1. wurtzite ZnO: PBE+D3(BJ) harmonic mean of the directional hole effective masses 0.491 m₀; vs measured: hole mass 0.59 m_e (overall value)
2. SiC [P3m1]: r²SCAN+D4 cell volume per atom 10.7 Å3/atom; vs measured: SiC (R3m): volume 10.33 Å³/atom (diffraction)
3. Al₂AsSb [P4̄m2], at 4 gigapascals: DFT (r2SCAN) electron effective mass m* 0.22 m₀
4. 3R-CaGe₂: DFT-PBEsol compression modulus 55 GPa
5. Mg8SnGe3 [Pm-3m]: DFT-PBEsol cell volume per atom 22.4 Å3/atom
6. LaCl₃ [Fm3̄m]: DFT-PBEsol cell volume per atom 21.4 Å3/atom
7. MoWN [R3m]: DFT-PBE D(E) averaged from about 0.2 eV below to about 0.2 eV above EF 0.564 states/eV per atom, mean Fermi velocity ⟨vF⟩ 3.888 10⁵ m/s
8. Cu [Fm-3m], +0.8% biaxial strain in the (001) plane: GFN1-xTB (tight binding) cell volume per atom 14.0 Å3/atom; vs measured: unstrained Cu (Fm-3m): volume 11.60 Å³/atom (diffraction)